Computed values

- Nb2W2S5Te3 (space group Cm): PBE+D3(BJ) density 7.426 g/cm³, mean distance to the nearest neighbour 2.504 Å, lattice constant a 26.39 Å, lattice constant b 3.259 Å, lattice constant c 5.776 Å, β of the conventional cell 99.14 °
- Hf2S2SeTe, ultrathin sheet: SCAN electron affinity 5.17 eV
- 3R-calcium disilicide (10-11), 9.7 Å film: PBE (remark: doubtful: it includes the strain energy of another functional's geometry) surface energy 0.94 J/m²
- 3R-MoS2 (space group R3m), sheet, 3 layers: SevenNet-l3i5+D3(BJ) (machine-learned potential) cleavage energy 0.56 J/m²
- InSc2GaO6 (space group R3): LDA (remark: doubtful: it includes the strain energy of another functional's geometry) energy of mixing from InGa3O6 and InSc3O6 in the R3 structure 21.81 meV/atom
- MoO2S2W (space group P-6m2), neutral tungsten vacancy (V(W)), 24-atom cell: vdW-DF-C09 density of states within about 0.4 eV of the Fermi level 0.339 states/eV per atom
- B20 nickel monosilicide: PW91 (remark: doubtful: it includes the strain energy of another functional's geometry) formation energy -0.38 eV per atom; vs expt.: NiSi (Pnma): formation enthalpy -20.5 kcal/mol, or -0.444 eV/atom (298 K, listed as formation energy)
- AlNi2PTi2 (space group R3m), neutral titanium vacancy (V(Ti)) (10-fold site), 24-atom cell, from the pure elements: PET-OMat-S (machine-learned potential) formation energy 3.34 eV
- β-trisilicon tetranitride, sulfur-for-nitrogen substitution (S(N)) (site 2 of 2), 1 in 16: PBE lattice constant a 7.773 Å, lattice constant c 2.982 Å, mean distance from the doped site to its 3 nearest neighbours 2.140 Å, change in volume per atom 4.952 %
- VNbCN (space group R3m), Cl substituting for C, 1 in 7: PBE lattice constant a 3.104 Å, lattice constant c 15.06 Å, mean distance from the doped site to its 6 nearest neighbours 2.510 Å, change in volume per atom 3.968 %
- L10 FeNi (110), 8.7 Å film: r2SCAN surface energy 2.57 J/m²
- YNbO4 (space group P21): PBEsol (remark: doubtful: it includes the strain energy of another functional's geometry) formation energy -3.19 eV per atom
- R8 germanium (11-20), 17.3 Å film, hydrogen-capped: PBEsol work function 4.14 eV
- SSeW (space group P-3m1), ultrathin sheet, 3 layers: PBE+D3(BJ) (remark: doubtful) ionization energy 5.04 eV
- NbO5Ta (space group Pm), neutral tantalum interstitial (Ta(i)), 28-atom cell: PBEsol largest shift of a host atom 0.897 Å
- NTaV (100) (space group P4/nmm), 4.6 Å film: PBEsol work function 3.98 eV
- TiNbGeSi3 (space group C222): PBE volume 15.0 Å³ per atom
- HfO8Ti3 (space group P2), neutral titanium vacancy (V(Ti)) (site 1 of 3), 24-atom cell, from the pure elements: SCAN (remark: doubtful: it includes the strain energy of another functional's geometry) formation energy 16.15 eV
- WGeSi (space group C2/m), (100) surface, 4.1 Å film: PBE work function 4.90 eV
- B3P2Sb (11-20) (space group P3m1), 10.2 Å film: PBE work function 4.74 eV
- Ge5Si6Sn (space group P3m1): LDA density of states within about 0.4 eV of the Fermi level 0.075 states/eV per atom
- LiC12 (space group P6/mmm): PBE+D3(BJ) lattice constant a 4.289 Å, lattice constant c 6.995 Å, density 2.251 g/cm³, mean distance to the nearest neighbour 1.499 Å, mean spacing of the layers 6.995 Å; vs expt.: a = 4.29, c = 7.02 Å (in situ neutron powder diffraction)
- lithium nitridoferrate(III) (space group C2/c), copper-for-lithium substitution (Cu(Li)) (next to 2 Fe, 4 Li and 4 N), 1 in 12: PBE density of states within about 0.4 eV of the Fermi level 0.378 states/eV per atom, spin polarisation near the Fermi level -34.39 %, net spin moment of the cell 3.807 μB, largest spin moment on one atom 1.012 μB
- hcp titanium (0001), 9.3 Å film: SCAN calculated band gap 0.00 eV; vs expt.: bulk Ti (P63/mmc): band gap 0 eV (a metal, no gap)